La2Ru3Fe (R-3m, no. 166) was studied in GGA-PBEsol, where its net magnetization equals 0.38 μB per atom. Within GGA-PBEsol, fct iron platinum (at 6 GPa) is found to have a net magnetization of 1.58 μB per atom. As measured, FePt (P4/mmm) at ambient pressure has a net moment of 1.7 μB/atom. MnMoN2 (P63/mmc, no. 194) was studied in AM05 (remark: not the ground state), where its net magnetization equals 0.77 μB per atom. Within HISS, MoCoPt2 (Cmcm, no. 63) is found to have a net magnetization of 0.85 μB per atom. Cu3Au-type MnPt3 was studied in GGA-PBEsol, where its net magnetization equals 1.04 μB per atom. In experiments on MnPt3 (Pm-3m), the saturation moment per atom is 1.01 μB (Cu3Au type, 0 K, ordered state). Ba2LuFeO6 (Fm-3m, no. 225) was studied in r2SCAN-L (remark: not the ground state), where its net magnetization equals 0.30 μB per atom. paramontroseite vanadium(IV) oxide (Pnma, no. 62) was studied in r²SCAN, where its net magnetization equals 0.33 μB per atom. Within PBEsol+U+SOC, Er2BiTe (R-3m, no. 166) (at 4.5 GPa) is found to have a net magnetization of 1.27 μB per atom. Within r²SCAN, FeAsS4 (C2/m) (remark: not the ground state) is found to have a net magnetization of 0.17 μB per atom. WReSe3Te (P3m1, no. 156) was studied in r2SCAN+rVV10, where its net magnetization equals 0.12 μB per atom. Ba2ZnCuP2 (P-6m2, no. 187) was studied in HSE, where its net magnetization equals 0.12 μB per atom. Within SOGGA, CoCuAg8 (Cmmm, no. 65) (in the CoCuPt8 lattice) is found to have a net magnetization of 0.13 μB per atom. Within r²SCAN, IrCo2Ga3 (P4/mmm, no. 123) is found to have a net magnetization of 0.20 μB per atom. Within GGA-PBEsol, Y2MoO2 (I4/mmm, no. 139) (remark: not the ground state) is found to have a net magnetization of 0.76 μB per atom. Within r²SCAN, TiAl3-type VPd3 ([100], [001] shear strain component = +4.5%) is found to have a net magnetization of 0.32 μB per atom. Within GGA-PBEsol, YCo2Si2 (I4/mmm) (on the lattice of YAu2Si2) is found to have a net magnetization of 0.22 μB per atom. CrIr3 (Pm-3m, no. 221) was studied in r2SCAN+SOC, where its net magnetization equals 0.36 μB per atom. ordered VSe1.5Te0.5 (P-6m2, no. 187) was studied in r2SCAN+D3(BJ), where its net magnetization equals 0.34 μB per atom. Within AM05, OsTlCl6 (R-3m, no. 166) is found to have a net magnetization of 0.00 μB per atom. Co4Al3Si (Im-3m, no. 229) was studied in PBEsol+SOC, where its net magnetization equals 0.17 μB per atom. Ti2CuPd5 (I4/mmm) (-1.2% biaxial strain in the (001) plane) was studied in HSEsol, where its net magnetization equals 0.16 μB per atom. B19 TiAu martensite (-2% (100) biaxial strain) was studied in HSE, where its net magnetization equals 0.65 μB per atom. Within MS-PBEl, L12 FePd3 is found to have a net magnetization of 1.11 μB per atom. In experiments on it, the saturation moment per atom is 1.1 μB (Cu3Au type, polycrystal, atomically ordered, extrapolated to 0 K, magnetisation). Within HISS, Fe2Zn2OS3 (C222, no. 21) is found to have a net magnetization of 0.00 μB per atom. CrB-type manganese monoboride was studied in WC, where its net magnetization equals 0.87 μB per atom. Measurements on it find a saturation moment per atom of 0.77 μB (10 K, vibrating-sample magnetometry). Within PBEsol+SOC, VBrCl (P3m1, no. 156) (remark: not the ground state) is found to have a net magnetization of 1.00 μB per atom. RuAg (P3m1, no. 156) was studied in LDA, where its net magnetization equals 0.00 μB per atom. ScCo2Sn (Fm-3m) (at 20 GPa) was studied in GGA-PBEsol, where its net magnetization equals 0.25 μB per atom. In the lab, ScCo2Sn (Fm-3m) at ambient pressure shows a saturation moment per atom of 0.255 μB (at 4.2 or 5 K). Mn3RhAs (P-4m2, no. 115) was studied in GGA-PBEsol, where its net magnetization equals 0.00 μB per atom. Ni2Ag3 (R-3m) was studied in r2SCAN+rVV10 (remark: doubtful), where its net magnetization equals 0.20 μB per atom. Within GGA-PBEsol, Sr2Cr3As2O2 (I-4m2, no. 119) is found to have a net magnetization of 0.36 μB per atom. InNbCu4 (F-43m, no. 216) was studied in HSE, where its net magnetization equals 0.33 μB per atom.